DFT results

[HSE] TiS3 in No. 11: calculated minimum direct band gap = 1.05 eV [expt.: band gap = 1.3 eV]
[MS2] orthorhombic perovskite LaInO3: calculated minimum direct band gap = 2.96 eV
[r2SCANh] Sn2Ta2O7 in No. 227, on the r2SCAN structure: calculated minimum direct band gap = 2.38 eV
[RPBE] strontianite (SrCO3) in No. 62: calculated minimum direct band gap = 4.62 eV
[LAK] BiSeI in No. 62: calculated minimum direct band gap = 1.99 eV [expt.: BiSeI (Pnma): smallest direct gap = 1.39 eV (film, room-temperature photoluminescence peak)]
[HSE] RbFeMo2O8 in No. 164: calculated minimum direct band gap = 3.94 eV
[GGA-PBE] SrTa2O6 in Pnma: calculated minimum direct band gap = 3.31 eV [expt.: band gap = 4.4 eV (orthorhombic)]
[PBE0] SbTeI in No. 12, on the r2SCAN+rVV10 structure: calculated minimum direct band gap = 2.18 eV
[r2SCAN0] sillenite-type Bi12SiO20: calculated minimum direct band gap = 5.02 eV
[r2SCANh] VCl3 in No. 148: calculated minimum direct band gap = 2.21 eV [expt.: VCl3 (R-3): band gap = 2.08 eV (film, 1 layer, 4.3 K, scanning tunnelling spectroscopy)]
[HSE06 with spin-orbit coupling] marcasite-type OsAs2, on the r2SCAN structure: calculated minimum direct band gap = 1.51 eV
[HISS] CuHg(SeO3)2 in No. 14, on the r2SCAN structure: calculated minimum direct band gap = 4.75 eV
[an optimally tuned hybrid with spin-orbit coupling] CsYZnSe3 in No. 63, on the r2SCAN+rVV10 structure: calculated minimum direct band gap = 3.80 eV [expt.: band gap = 2.41 eV ((010) face, optical)]
[r²SCAN] columbite MnNb2O6: calculated minimum direct band gap = 2.10 eV
[PBE0] beta-RuP4 in P-1: calculated minimum direct band gap = 2.84 eV [expt.: band gap = 0.64 eV (h, triclinic, powder, 400 to 550 K, thermal gap, twice the resistivity activation energy, resistivity vs temperature)]
[revTPSS] ZnB12O14(OH)10 in No. 14: calculated minimum direct band gap = 6.12 eV
[r2SCAN0] VOCl in No. 59, on the r2SCAN+U+rVV10 structure: calculated minimum direct band gap = 4.47 eV [expt.: band gap = 2.1 eV]
[PBEsol-1/2] ilmenite NiTiO3, on the r2SCAN+U structure: calculated minimum direct band gap = 1.37 eV
[DD-RSH-CAM] Tb4GaSbS9 in No. 41, on the r2SCAN structure (remark: 4f levels left out): calculated minimum direct band gap = 3.39 eV [expt.: band gap = 2.44 eV (orthorhombic)]
[B3LYP] TbScO3 in No. 62 (remark: 4f levels left out): calculated minimum direct band gap = 6.55 eV [expt.: TbScO3 (Pnma): optical gap = 5.61 eV (extrapolated as a direct edge, at an unstated temperature, by spectroscopic ellipsometry, on a film)]
[OFR2] orthorhombic PdS2 in No. 61: calculated minimum direct band gap = 1.03 eV
[HSE06+D3] RbBa2P5O15 in Pc: calculated minimum direct band gap = 7.31 eV
[mTASK] 1T-ZrS2 in P-3m1, on the r2SCAN+rVV10 structure: calculated minimum direct band gap = 2.44 eV
[evGW0] tellurantimony (Sb2Te3), on the r2SCAN+rVV10 structure: calculated minimum direct band gap = 0.46 eV